According to TPSSh, In3Al3As2Sb4 (P3m1) has a volume of 30.1 Å3/atom.

At the PBEsol level, SrLa2S2H4 (I4/mmm) shows a static dielectric constant of 14.5.

At the PBEsol level, Ni6SnSb (P-6m2, hexagonal) (remark: without LO-TO splitting) shows a maximum zone-center phonon frequency (no LO-TO splitting) of 270 cm⁻¹.

At the optB88-vdW level, CaAg3Al2 (Cmmm, orthorhombic) shows a volume of 19.9 Å3/atom.

At the PBEsol level, Sr2CN2ClBr (Cm, monoclinic) shows a computed minimum direct band gap of 4.599 eV.

At the r2SCAN level, LuSi2TaO8 (I-4, tetragonal) shows a formation energy of -3.17 eV per atom.

At the rev-vdW-DF2 level, Li4GaBr5 (I4/m, tetragonal) shows a mh* (harmonic average over directions) of 0.504 mₑ.

According to r2SCAN, CsNaSeF6 (P312, trigonal) (-1% biaxial strain in the (0001) plane) has a volume of 20.0 Å3/atom.

At the PBEsol level, YPb2SbO6 (C2/m, monoclinic) (+4.5% shear strain between [001] and [010]) shows a computed band-gap energy of 2.22 eV.

According to r2SCAN, MgZr2Zn (P4mm) has a computed band-gap energy of 0.00 eV.

At the mBEEF level, Cs2CdHgSb2 (P-6m2, hexagonal) (on the lattice of Rb2CdHgSb2) shows a computed band-gap energy of 0.00 eV.

At the PBEsol level, TiNbSiGe (Pmm2, orthorhombic) shows a mean density of states in a window of roughly ±0.2 eV centred on EF of 0.598 states/eV per atom, an avg. Fermi velocity vF of 4.599 10⁵ m/s, a Drude ħω_p (rms average over x, y and z) of 5.498 eV and an orientationally averaged ρλ figure of merit of 10.06 10⁻¹⁶ Ω m².

According to PBEsol, Ni7Al (I4/mmm, tetragonal) has a stiffness matrix element C13 of 178.3 GPa, a stiffness matrix element C33 of 299.2 GPa, a stiffness matrix element C44 of 143.5 GPa, a largest single-site spin moment (m_max) of 0.476 μB, a polycrystalline Poisson's ratio ν (Hill average) of 0.299 and a longitudinal wave velocity of the polycrystalline aggregate of 6.406 km s⁻¹.

According to r2SCAN, Mn2OsSi (Pmmm, orthorhombic) (+2.4% biaxial strain in the (100) plane, other dimensions held) (remark: doubtful: the run may have ended in a false, metastable or unconverged electronic or spin state) has a mean density of states in a window of roughly ±0.2 eV centred on EF of 0.783 states/eV per atom, an avg. Fermi velocity vF of 3.225 10⁵ m/s, a spin polarisation near the Fermi level of -0.44 %, a largest single-site spin moment (m_max) of 3.245 μB, a strain energy Es of 107.9 meV/atom and an average in-plane normal stress (+ tensile, − compressive) of 2.319 GPa.

According to r2SCAN, MgBe3Se4 (P63mc, hexagonal) has a volumetric mass density of 3.937 g/cm³, an average nearest-neighbor distance of 2.289 Å, an a-axis lattice constant of 7.586 Å, a c of 6.217 Å, a mean interatomic distance between magnesium and its 4 nearest neighbouring atoms of 2.512 Å and a mean interatomic distance between beryllium and its 4 nearest neighbouring atoms of 2.269 Å.

According to PBEsol, SrHfO3 (R-3, rhombohedral) (+1% biaxial strain in the (0001) plane) has a strain energy Es of 2.668 meV/atom and an average in-plane normal stress (+ tensile, − compressive) of 2.917 GPa.

At the HSE06 level, Li2ReBr5Cl (P1) (remark: not the ground state) shows a net magnetic moment μ of 0.33 Bohr magnetons per atom.

At the r2SCAN+D4 level, CaCdSi2N4 (I-4, tetragonal) shows a volume of 11.8 Å3/atom.

According to HSE06, CsB3S5 (P1) has a computed minimum direct band gap of 3.522 eV.

At the PET-OMat-S (machine-learned potential) level, MgZrRhZn (F-43m) shows a volume of 17.2 Å3/atom.

According to HSE06, NaAsSe2 (R3m, rhombohedral) has a computed minimum direct band gap of 1.787 eV. Experimentally, NaAsSe2 (Pc) has a band gap of 1.75 eV (powder, optical absorption edge).

According to PET-OMAD-S (machine-learned potential), Ba2PtH4 (I4/mmm, tetragonal) (remark: without LO-TO splitting) has a maximum zone-center phonon frequency (no LO-TO splitting) of 1949 cm⁻¹.

At the PBEsol level, AgHg2LuSe2S2 (Cm, monoclinic) shows an isotropic shear modulus μ (Hill approximation) of 9.71 GPa, a modulus of elasticity (Hill average) of 26.39 GPa, a polycrystalline Poisson's ratio ν (Hill average) of 0.360, a longitudinal wave velocity of the polycrystalline aggregate of 2.484 km s⁻¹, a vt (polycrystal) of 1.163 km s⁻¹ and a Debye characteristic temperature from elastic data of 131.2 K.

According to PBEsol, KAlSiO4 (I-4, tetragonal) (+1.2% biaxial strain in the (110) plane) has a computed band-gap energy of 4.64 eV.

According to PET-MAD-S 1.6 (machine-learned potential), SrY2F8 (C2/m, monoclinic) (-1.5% uniaxial strain along [001], other dimensions held) has a strain energy Es of 1.558 meV/atom and a uniaxial tensile stress (negative in compression) of -2.571 GPa.

At the optB88-vdW level, Si4GeC3 (P-43m, cubic) (+0.8% biaxial strain in the (001) plane) shows a computed band-gap energy of 0.00 eV.

At the r2SCAN level, AlB2PAs2 (Imm2, orthorhombic) (at 5 GPa) (remark: without LO-TO splitting) shows a maximum zone-center phonon frequency (no LO-TO splitting) of 740 cm⁻¹.

According to r2SCAN, Mg4Nb2O9 (P63/m, hexagonal) has a volumetric mass density of 4.275 g/cm³, an average nearest-neighbor distance of 1.932 Å, an a-axis lattice constant of 5.219 Å, a c of 14.06 Å and a mean distance between the Mg site and its first-shell neighbors of 2.344 Å.

At the PBEsol level, PtPbF6 (R-3, rhombohedral) (remark: doubtful: two programs disagree under PBEsol) shows a polycrystalline Poisson's ratio ν (Hill average) of 0.191.

At the MACE-MPA-0+D3(BJ) (machine-learned potential) level, CsLiSnBr2Cl4 (C2, monoclinic) shows a vt (polycrystal) of 1.106 km s⁻¹ and a Debye characteristic temperature from elastic data of 115.3 K.

At the r2SCAN level, CuAu-ordered GaAlAs2 (P-4m2) (at 8 GPa) (remark: without LO-TO splitting) shows a maximum zone-center phonon frequency (no LO-TO splitting) of 412 cm⁻¹.

At the r2SCAN level, MgVO2 (C2/m, monoclinic) (+2% uniaxial strain along [100], other dimensions held) shows a computed band-gap energy of 1.47 eV.